DFT results

1. Nb₂TiC₃ (Immm, no. 71): PBE volume 10.9 Å³/atom
2. Cs2KInI6 (Fm-3m), -1.2% biaxial strain in the (001) plane: MACE-MPA-0 (machine-learned potential) volume 49.7 Å³/atom
3. ordered Mg₀.₅Cd₀.₅O (P4/mmm, no. 123): PET-OMat-S (machine-learned potential) volume 12.0 Å³/atom
4. ordered HgSe₀.₅Te₀.₅ (P3m1, no. 156): r2SCAN volume 32.5 Å³/atom
5. Cu (Fm-3m): r2SCAN volume 11.5 Å³/atom; vs measured: volume = 11.83 Å³/atom (diffraction)
6. ordered ZnSe₀.₅S₀.₅ (P4̄m2, no. 115), +2% biaxial strain in the (001) plane: PBE+D3(BJ) volume 21.2 Å³/atom
7. orthorhombic GeS (Pnma): optB88-vdW volume 22.4 Å³/atom; vs measured: volume = 20.48 Å³/atom (diffraction)
8. Rb (Im-3m), +2% uniaxial strain along [001]: PBEsol volume 84.9 Å³/atom; vs measured: unstrained Rb (Im-3m): volume = 88.23 Å³/atom (77 K, diffraction)